First-principles data

Within DFT (PBEsol), monoclinic MoTi3Si2C6 (C2, monoclinic) (+2% (001) biaxial strain) is found to have a V/N of 12.1 A^3/atom.
orthorhombic Al2Sc3N5 (Immm, orthorhombic) (sheared by +4.5% between the [100] and [001] axes) was studied in DFT (PBEsol), where its mean distance to the closest neighbouring atom equals 2.057 angstrom, its min. Sc–1NN distance equals 2.136 angstrom and its maximum first-shell bond length around scandium equals 2.246 angstrom.
hexagonal AlGaIn2O6 (P-6m2, hexagonal) (+2% (11-20) biaxial strain, out-of-plane dimension fixed) was studied in DFT (PBEsol), where its electron effective mass m* equals 0.21 mₑ.
Within r2SCAN meta-GGA, HfTiB4 (P6/mmm) (+2.4% uniaxial strain along [0001]) is found to have a unit-cell parameter a of 3.072 angstrom, a cell length c of 6.870 angstrom, a theoretical density of 7.976 g/cm³, a mean distance to the closest neighbouring atom of 2.005 angstrom, a min. B–1NN distance of 1.773 angstrom and a maximum first-shell bond length around boron of 1.773 angstrom.
orthorhombic AlAg (Pmmn, orthorhombic) (+2.4% (010) biaxial strain, out-of-plane dimension fixed) was studied in PET-MAD-S 1.6 (machine-learned potential) (remark: without LO-TO splitting), where its highest-frequency Γ mode without LO–TO splitting equals 244 cm⁻¹.
rhombohedral cesium dichloroiodide (CsICl2) (R-3m, rhombohedral) was studied in DFT-LDA, where its static dielectric constant κ equals 7.7.
Within PET-OMat-S (machine-learned potential), wüstite (iron(II) oxide) is found to have a V/N of 10.6 A^3/atom. In experiments on it, the volume is 10.12 Å³/atom (298 K, diffraction).
Within DFT (PBEsol), a sheet of PtPdSe2S2 (+0.8% biaxial strain in its plane) (remark: doubtful: the cell may not be fully relaxed) is found to have a conduction band minimum below the vacuum level of 4.46 eV.
tetragonal NbTi2Hf2N5 (I4mm, tetragonal) was studied in DFT (PBEsol), where its formation enthalpy equals -1.81 eV per atom.
hexagonal palladium silicide (Pd2Si) (P-62m, hexagonal) (external pressure of 7.5 GPa) was studied in DFT (PBEsol), where its V/N equals 13.4 A^3/atom. When Pd2Si (P-62m) at ambient pressure is measured, the volume is 13.94 Å³/atom (diffraction).
Within DFT (PBE), WNbO4 (Pmmm) is found to have a V/N of 11.6 A^3/atom.
Within DFT (PBEsol), Ga2AlAs3 (Imm2) (+1.6% biaxial strain in the (001) plane) is found to have a V/N of 23.4 A^3/atom.
Within GFN1-xTB (tight binding), rhombohedral GeSi4C5 (R3m, rhombohedral) (external pressure of 1.5 GPa) is found to have a V/N of 12.0 A^3/atom.
orthorhombic MoWV2S8 (Pmm2, orthorhombic) (+0.75% (010) biaxial strain) was studied in PBE+D3(BJ), where its maximum first-shell bond length around molybdenum equals 2.394 angstrom and its (010) out-of-plane strain equals -0.357 %.
A free-standing 2D crystal of NbS2Br2 was studied in rSCAN, where its calculated E_gap equals 1.88 eV.
rhombohedral nickel oxide (NiO) (R-3m, rhombohedral) (+1.2% (11-20) biaxial strain) was studied in rigid-ion Morse (force field), where its ΔE vs. the undeformed cell equals 3.116 meV/atom and its half-trace of the in-plane stress tensor (compression negative) equals 4.448 GPa.